tetragonal zirconium disilicide (space group No. 139) by r²SCAN → volume 16.4 Å³/atom [lab value: ZrSi2 (Cmcm): volume = 16.71 Å³/atom (diffraction)]
orthorhombic TaNb3V4Al4 (space group No. 25), +1% biaxial strain in the (001) plane by vdW-DF3-opt1 → volume 15.5 Å³/atom
tetragonal Ba2MgS2I2 (space group No. 139) by PBEsol → volume 30.7 Å³/atom
rhombohedral Ag3Si2 (space group No. 166) by MS-PBEl → volume 16.1 Å³/atom
LaAuSn (space group P63mc), -1% biaxial strain in the (0001) plane by r²SCAN+D3(BJ) → volume 25.7 Å³/atom
trigonal Ge2PtS2Te (space group No. 156) by OFR2 → volume 19.5 Å³/atom
rhombohedral In3Al2P3As2 (space group No. 160), at 1.5 GPa by HSE06 → volume 24.1 Å³/atom
TaNi2Al (space group Immm) by EAM (force field) → volume 13.7 Å³/atom
cubic CsRbSe (space group No. 216) by r²SCAN → volume 47.2 Å³/atom
hexagonal strontium oxide (space group No. 194) by M06-SX → volume 20.7 Å³/atom [lab value: SrO (Fm-3m): volume = 14.99 Å³/atom (diffraction)]
Ni3In2Se2 (space group R-3m), -0.75% biaxial strain in the (11-20) plane by r²SCAN → volume 17.0 Å³/atom
hexagonal BaRh3B2 (space group No. 191) by optB88-vdW → volume 14.3 Å³/atom
rhombohedral Mg2CdZnO4 (space group No. 160), +3% uniaxial strain along [0001] by MACE-MPA-0 (machine-learned potential) → volume 10.9 Å³/atom
CsCl-type ruthenium aluminide by TM → volume 13.2 Å³/atom [lab value: volume = 13.39 Å³/atom (diffraction)]
LuTiNO2 (space group I212121) by PBEsol → volume 11.1 Å³/atom
TiSiO4 (space group P63mc) by MACE-MPA-0 (machine-learned potential) → volume 20.8 Å³/atom
FeSi (space group Pm-3m) by PBEsol → volume 10.2 Å³/atom
trigonal thallium(I) selenide (space group No. 164) by r²SCAN → volume 33.3 Å³/atom
CoNiCuAl2 (space group P3m1) by HSE06 → volume 13.0 Å³/atom
rhombohedral Ca4As2ClI (space group No. 166) by HSE06 → volume 29.1 Å³/atom
monoclinic Na2YBiTe4 (space group No. 10), -1% biaxial strain in the (100) plane by PET-OMAD-S+D3(BJ) (machine-learned potential) → volume 29.1 Å³/atom
orthorhombic lithium metathiogermanate (space group No. 44) by r²SCAN → volume 20.1 Å³/atom
orthorhombic La3In2 (space group No. 71), -2.4% biaxial strain in the (010) plane by HSE06 → volume 31.4 Å³/atom
Mg5STe4 (space group Imm2) by PBEsol → volume 30.8 Å³/atom
AgIn3As2Se2 (space group P-4m2) by PET-OMAD-S (machine-learned potential) → volume 27.8 Å³/atom
rhombohedral KNbO3 (space group R3m), +1% biaxial strain in the (10-10) plane by r²SCAN → volume 13.2 Å³/atom [lab value: unstrained KNbO3 (P4mm): volume = 12.98 Å³/atom (diffraction)]
CdIn2GeSbAs3 (space group Cm) by LDA → volume 27.4 Å³/atom
tetragonal ZnPbAs2 (space group No. 122), at 2 GPa by r²SCAN+rVV10 → volume 25.4 Å³/atom
trigonal Sc2InGaO6 (space group No. 164), -2% uniaxial strain along [0001] by MACE-MPA-0 (machine-learned potential) → volume 12.4 Å³/atom
SrLaAgS3 (space group C2/m) by PBEsol → volume 24.1 Å³/atom
cubic LiZrRhSn (space group No. 216) by LDA → volume 16.0 Å³/atom
tetragonal Cu4ZrS4 (space group No. 121), -1.6% biaxial strain in the (110) plane by r²SCAN → volume 18.0 Å³/atom